[rev-vdW-DF2] FeCo3 [P4/mmm, #123], +2% biaxial strain in the (001) plane: near-Fermi-level density of states (DOS, window half-width ≈ 0.2 eV) = 1.136 states/eV per atom, average Fermi velocity = 3.090 10⁵ m/s, spin polarization near EF = -59.64 %, maximum local spin moment = 2.436 μ_B
[DFT-LDA] K3BrI2 [P4/mmm, #123]: frequency of the lowest Γ-point optical mode (negative values denote imaginary frequencies) = 30.48 1/cm
[DFT (PBEsol)] orthorhombic tridymite (silica) [C222_1, #20], -1.5% uniaxial strain along [010]: total energy per atom referenced to zero strain = 0.725 meV/atom, σ (uniaxial, tension positive) = -0.824 GPa
[DFT (PBE)] Au2PbP2 [Cmcm, #63], -0.75% biaxial strain in the (010) plane: d_max from P to its first coordination shell = 2.374 Å, out-of-plane strain normal to (010) = 0.382 %
[LAK] PdNi3GeSi3 [Pm] (remark: doubtful: it includes the strain energy of another functional's geometry): E_f = -0.25 eV/atom
[r2SCAN meta-GGA] ThAl [Cmcm], +1.2% uniaxial strain along [100]: frequency of the lowest Γ-point optical mode (negative values denote imaginary frequencies) = 82.54 1/cm
[LDA (VWN)] ZrFe6Ge6 [P6/mmm, #191], -2.4% biaxial strain in the (11-20) plane: near-Fermi-level density of states (DOS, window half-width ≈ 0.4 eV) = 1.054 states/eV per atom, spin polarization near EF = -39.12 %, maximum local spin moment = 1.435 μ_B; vs experiment: unstrained ZrFe6Ge6 (P6/mmm): ordered moment = 1.96 μB (for Fe, 2 K, powder neutron diffraction)
[DFT-LDA] HfW2ZrN2 [P4mm, #99]: near-Fermi-level density of states (DOS, window half-width ≈ 0.2 eV) = 0.697 states/eV per atom